DFT results

Within SCAN+rVV10, NiGe in P63/mmc is found to have a volume of 13 Å³ per atom. In experiments on NiGe (Pnma), the volume is 13.40 Å³/atom (diffraction).
Within r2SCAN, β-Ga2Se3 in Cc (-1% uniaxial strain along [001]) is found to have a mean electron effective mass of 0.18 electron masses.
Within PET-OMat-S (machine-learned potential), Cd3ZnSeTe3 in P3m1 is found to have a formation energy of -0.5 eV per atom.
Hf4Zr4Mo3WIr4 in P-43m (+3% biaxial strain in the (001) plane) was studied in PET-MAD-S 1.6 (machine-learned potential), where its energy relative to the unstrained cell equals 31.86 meV/atom and its mean in-plane stress, positive in tension equals 9.172 GPa.
LaIrCoO6 in P312 (at 2 GPa) was studied in BLYP, where its calculated band gap equals 0.0 eV.
SrSbAsO6 in P312 was studied in HSE06+BSE, where its binding energy of the lowest direct exciton equals 0.767 eV, its energy of the lowest bright exciton equals 4.455 eV, its reflectance at 589 nm equals 10.31 % and its refractive index at 589 nm equals 1.946.
Within HSE06, Ca2MoO5 in C2 (-0.75% biaxial strain in the (001) plane) is found to have a calculated smallest direct gap of 4.581 eV, an energy relative to the unstrained cell of 0.825 meV/atom and a mean in-plane stress, positive in tension of -0.930 GPa.
Within HSE06, UIr2Ge2 in I4/mmm (+1% biaxial strain in the (001) plane) (remark: not the ground state; doubtful) is found to have a volume of 18 Å³ per atom.
Y2SnC in P63/mmc was studied in PBEsol, where its formation energy equals -0.6 eV per atom.
Au3NbTe4 in P-42m was studied in MACE-MPA-0 (machine-learned potential) (remark: without LO-TO splitting), where its highest zone-center phonon frequency equals 200 cm⁻¹.
MoCoGaC in P-6m2 was studied in r2SCAN+rVV10, where its volume equals 12 Å³ per atom.
Cs2HgS2 in C2/m was studied in PBEsol, where its formation energy equals -0.9 eV per atom.
Within r2SCAN, La4CoRh5Sn4 in Pm (remark: doubtful: the average over energy may be far from the value at the Fermi level itself, and can even change the other way) is found to have a density of states within about 0.4 eV of the Fermi level of 0.627 states/eV per atom.
Within PBEsol, TaW2 in P63/mmc is found to have a volume of 17 Å³ per atom.
Within r2SCAN, Fe3Mo in Pm-3n (on the lattice of CrFe3) (remark: doubtful) is found to have a mean distance to the nearest neighbour of 2.367 Å and a mean distance from the Mo site to its 12 nearest neighbours of 2.571 Å.
Within LAK, VCrFe in P4/nmm (remark: doubtful) is found to have a volume of 13 Å³ per atom.
Within HSE06, PdSe in P63/mmc is found to have a density of states within about 0.2 eV of the Fermi level of 0.273 states/eV per atom and a mean Fermi velocity of 5.815 10⁵ m/s.
Within PBEsol, RuCoSi in P4/nmm is found to have a density of states within about 0.2 eV of the Fermi level of 1.264 states/eV per atom, a spin polarisation near the Fermi level of -2.50 % and a largest spin moment on one atom of 0.274 μB.
C12H18Cd2Cl4N6Te2 in P-1 was studied in LDA (remark: doubtful), where its hole mass (harmonic mean over directions) equals 1.403 m_e.
Within PBEsol, Ba3AsClBr2 in P4/mmm is found to have a volume of 39 Å³ per atom.
Within r2SCAN, Pb2Zn3STe4 in R3m is found to have a volume of 33 Å³ per atom.
Within r2SCAN+rVV10, MgZnMo2N4 in P-3m1 is found to have a mean electron effective mass of 0.70 electron masses.
CoSb2-type IrN2 (-0.75% biaxial strain in the (100) plane) was studied in TM, where its hole mass (harmonic mean over directions) equals 0.406 m_e.
Fe6Ga2N in P4/mmm (+2.4% biaxial strain in the (001) plane) was studied in TM, where its density of states within about 0.2 eV of the Fermi level equals 0.822 states/eV per atom, its spin polarisation near the Fermi level equals -16.71 % and its largest spin moment on one atom equals 2.250 μB.